Simulation summary

| Formula | Space group | Case | Method | Result | experiment |
|---|---|---|---|---|---|
| β-V6Fe4Cu3O24 | - | - | r2SCAN+U | largest atomic moment 3.92 μB; magnetisation 0.00 T; lead of parallel spins over the best other order -11 meV per magnetic atom | - |
| alpha-TaBiO4 | - | - | r²SCAN | density 9.05 g/cm³; energy above competing phases -31 meV/atom; cohesive energy 5.99 eV/atom | TaBiO4 (phase not stated): density 9.149 g/cm³ (from XRD lattice parameters) |
| Hf2Fe3Si | P63/mmc | - | r²SCAN | largest atomic moment 2.09 μB; magnetisation 0.61 T; size of the spin polarisation at Fermi level 15 %; lead of parallel spins over the best other order 10 meV per magnetic atom | - |
| Ag2Cd7S8 (silver cadmium sulfide) | P-4m2 | - | r2SCAN+rVV10 | volume 24.1 Å³/atom | - |
| Zr4SiN2 | Cmcm | neutral N vacancy, N-rich | r²SCAN | formation energy 3.92 eV | - |
| CaYScO4 (calcium yttrium scandium oxide) | Pnma | Vac(O) center | the study of a defect (r2SCAN, against HSE06's band edges) | mid-gap formation energy of an O vacancy at the oxygen-poor limit -1.86 eV | - |
| Au3ScO6 (gold scandium oxide) | R-3m | - | HSE06 | calculated band gap 3.13 eV | - |
| Pd-Zn-Al compound Pd5ZnAl5 | P3m1 | - | r²SCAN | volume 14.9 Å³/atom | - |
| CdBiO2Cl | P21/m | - | r2SCAN+D4 | volume 18.7 Å³/atom | volume 18.65 Å³/atom (293 K, diffraction) |
| CeTi2O6 | C2/m | - | r²SCAN | volume 12.4 Å³/atom | CeTi2O6 (C2/c): volume 12.28 Å³/atom (diffraction) |
| GaBe2Hg2CuTe6 | P2221 | - | r2SCAN+rVV10 | density 6.65 g/cm³; energy above competing phases 17 meV/atom; cohesive energy 2.92 eV/atom | - |
| Sr5Ge2Po2 | Cmce | - | r²SCAN | volume 34.4 Å³/atom | - |
| Pa-Ni compound PaNi5 | F-43m | - | r²SCAN | shear modulus 76 GPa; Young's modulus 202 GPa | - |
| chalcopyrite BeCN2 | - | - | HSE06 | calculated least direct gap 5.18 eV | - |
| CuMoO4 (copper molybdenum oxide) | Imma | - | r2SCAN+U+rVV10 | largest atomic moment 0.74 μB; magnetisation 0.00 T; lead of parallel spins over the best other order -3 meV per magnetic atom | - |
| Nd15Bi2O64As15 | P1 | - | r²SCAN | density 6.08 g/cm³; energy above competing phases 29 meV/atom | - |